- Sc3AlGaN5 [Cm]: DFT-PBE (remark: doubtful: it includes the strain energy of another functional's geometry) heat of formation -1.53 eV/atom
- delafossite CuAlO2 [R-3m], under biaxial strain of +1.6% in the (0001) plane: rigid-ion Morse (force field) average volume per atom 10.1 Å³ per atom; vs lab value: unstrained CuAlO2 (R-3m): volume = 10.04 Å³/atom (diffraction)
- GeTaCSn [Pmm2], external pressure of 4.5 GPa: rev-vdW-DF2 average volume per atom 19.3 Å³ per atom
- TaWCo4 [F-43m], spins antiparallel between neighbouring (001) planes: PW91 net magnetization 0.00 Bohr magnetons per atom
- Hg2STe [P3m1], under biaxial strain of +1% in the (0001) plane: vdW-DF average volume per atom 33.9 Å³ per atom
- CrReS6 [P4/m], external pressure of 20 GPa: DFT (r2SCAN) average volume per atom 17.0 Å³ per atom
- hexagonal close-packed Re: PET-OMat-S (machine-learned potential) average volume per atom 15.0 Å³ per atom; vs lab value: volume = 14.71 Å³/atom (diffraction)
- NiAs-type NiS, (0001) in-plane biaxial strain of +3.6%, no out-of-plane cell relaxation: DFT (r2SCAN) density of states within about 0.2 eV of the Fermi energy 0.694 states/eV per atom, average Fermi velocity 3.279 10⁵ m/s, E_strain 32.74 meV atom⁻¹, mean in-plane normal stress in the tension-positive convention 10.20 GPa